Simulation summary

ferrous sulfide (FeS) [P6_3/mmc] / PBEsol / volume 11.7 Å³ per atom [measured: FeS (P-62c): volume = 15.11 Å³/atom (diffraction)]